{"formula": "Au2GaScO6", "sg": "P2/m, monoclinic", "xc": "MS2", "remark": "doubtful: it includes the strain energy of another functional's geometry", "excess enthalpy over a mechanical mixture of Cmmm ScAuO3 and Cmmm GaAuO3 [meV per atom]": 11.06}
{"formula": "beta-magnesium pyrovanadate", "case": "uniaxial strain ∥ [100]: -0.8%", "measured": "unstrained Mg2V2O7 (P-1): volume = 12.13 Å³/atom (diffraction)", "xc": "MACE-MPA-0 (machine-learned potential)", "cell volume per atom [Å³ per atom]": 12.8}
{"formula": "Al2AuNb", "sg": "P4/mmm, tetragonal", "case": "keeping the NbRhAl2 lattice", "xc": "revTPSS", "N(E) within ~0.2 eV of E_F [states/eV per atom]": 0.355, "mean carrier speed at the Fermi energy [10⁵ m/s]": 5.714}
{"formula": "Sn2Au2Ba", "sg": "P21/m, monoclinic", "xc": "PET-OMat-S (machine-learned potential)", "G_Hill [GPa]": 14.71, "E_VRH [GPa]": 40.56, "isotropic Poisson ratio (VRH)": 0.378, "isotropic aggregate V_P [km s⁻¹]": 2.830, "transverse sound velocity v_t of the polycrystalline aggregate [km s⁻¹]": 1.252, "Debye temperature from elastic constants [K]": 139.9}
{"formula": "InZnIrBa", "sg": "R3m, rhombohedral", "xc": "r²SCAN", "cell volume per atom [Å³ per atom]": 26.2}
{"formula": "AlKSi", "sg": "P63/mmc, hexagonal", "xc": "PBEsol", "reciprocal of the direction-averaged inverse hole effective mass [mₑ]": 0.236, "G_Hill [GPa]": 24.55, "E_VRH [GPa]": 59.61, "C11 [GPa]": 114.3, "C12 [GPa]": 35.22}
{"formula": "Ni2Ti", "sg": "Cmcm, orthorhombic", "xc": "HSE06", "cell volume per atom [Å³ per atom]": 12.1}
{"formula": "Pb2SbI", "sg": "R-3m, rhombohedral", "xc": "PET-OMAD-S (machine-learned potential)", "B_0 [GPa]": 33}
{"formula": "SnPtScLi", "sg": "F-43m, cubic", "case": "(001) in-plane biaxial strain of +3%, no out-of-plane cell relaxation", "xc": "PBEsol", "E_strained − E_unstrained [meV per atom]": 21.75, "half-trace of the in-plane stress tensor (compression negative) [GPa]": 6.579}
{"formula": "Ga4PAsSb2", "sg": "Pmm2", "xc": "HSE06", "lowest Γ-point phonon frequency excluding acoustic modes (imaginary reported as negative) [cm⁻¹]": 60.44}
{"formula": "half-Heusler TiIrAs", "sg": "F-43m", "xc": "PET-OMAD-S+D3(BJ) (machine-learned potential)", "isotropic aggregate V_P [km s⁻¹]": 5.168, "transverse sound velocity v_t of the polycrystalline aggregate [km s⁻¹]": 2.175, "Debye temperature from elastic constants [K]": 287.7}
{"formula": "GaHf2C", "sg": "P63/mmc, hexagonal", "xc": "PBEsol", "C33 [GPa]": 263.8, "C44 [GPa]": 104.2, "isotropic Poisson ratio (VRH)": 0.208, "isotropic aggregate V_P [km s⁻¹]": 5.069, "transverse sound velocity v_t of the polycrystalline aggregate [km s⁻¹]": 3.078, "Debye temperature from elastic constants [K]": 402.6}